Calculated properties

Cu3P2O8 in R3, no. 146, Sb_P (site 2 of 2), 1 in every 4 substituted
functional: PBEsol+DMFT
remark: not the ground state
largest lasting moment of a d shell in the paramagnet: 0.894 μB
largest instantaneous moment of a d shell: 0.955 μB

intermetallic Mo3Cu4Al4 in Cm, no. 8, Au_Cu (site 4 of 4), 1 in every 12 substituted
functional: OFR2
density of states within about 0.4 eV of the Fermi level: 0.528 states/eV per atom

KAuSe2 in P4/mbm
functional: r2SCAN
lattice constant a: 7.777 Å
lattice constant c: 3.694 Å
measured: a = 7.699, c = 3.665 Å (diffraction)

BaCdO2 in Pnma, (001) surface, 17.9 Å film
functional: optB88-vdW
electron affinity: 3.84 eV

nickel(II) oxide (NiO) in Fm-3m, no. 225, Zn_Ni, 1 in every 16 substituted
functional: r2SCAN
remark: not the ground state
lattice constant a: 4.193 Å
mean distance from the doped site to its 6 nearest neighbours: 2.116 Å
change in volume per atom: 0.317 %

OsSbTe in P21/c, no. 14, (010) surface, 9.8 Å thick layer
functional: PBEsol
surface energy: 1.24 J/m²

iridium silicide Ir3Si in I4/mcm, no. 140
functional: mBEEF
remark: doubtful: it includes the strain energy of another functional's geometry
energy of formation: -0.36 eV per atom
measured: formation enthalpy = -36.7 kcal/mol, or -0.398 eV/atom (298 K)

intermetallic Ti3Ir2NiGa3 in P-62m, no. 189, (10-10) surface, 18.4 Å thick layer
functional: vdW-DF-cx
density of states within about 0.2 eV of the Fermi level: 0.597 states/eV per atom

intermetallic HfZrV4 in F-43m, no. 216, Va_V^×, 24 atoms/cell
functional: HSEsol
density of states within about 0.4 eV of the Fermi level: 1.342 states/eV per atom

intermetallic Ca2ZnSn in P4/mmm, no. 123, v_Sn^×, vs. pure elements, 32 atoms/cell
functional: r2SCAN
defect formation energy: 1.69 eV

intermetallic FeRh2Co in I-4m2, no. 119, (100) surface, 5.5 Å thick layer
functional: BLYP
work function: 4.24 eV

barium silver nitride Ba4Ag2N, (010) slab, film thickness ~12 Å, plane indexed on the ordered lattice
functional: PBEsol
lattice constant a: 7.667 Å
lattice constant b: 9.312 Å
mean distance to the nearest neighbour: 2.696 Å
height between the outermost atoms: 11.16 Å

intermetallic TiIrZnGa in F-43m, no. 216, Cd_Ga, 1 in every 8 substituted
functional: r2SCAN
lattice constant a: 6.148 Å
mean distance from the doped site to its 8 nearest neighbours: 2.722 Å
change in volume per atom: 1.246 %

LaCuIn2, (001) film, about 11 Å thick (on the ordered crystal's own axes), with Cd for the outermost In
functional: HSE06
calculated band gap: 0.00 eV

Mg4SeTe3 in Amm2
functional: HSE06
hole mass (harmonic mean over directions): 0.477 m_e

In4GaP4As in Imm2, (100) surface, 4.1 Å film
functional: r2SCAN
ionization potential: 5.38 eV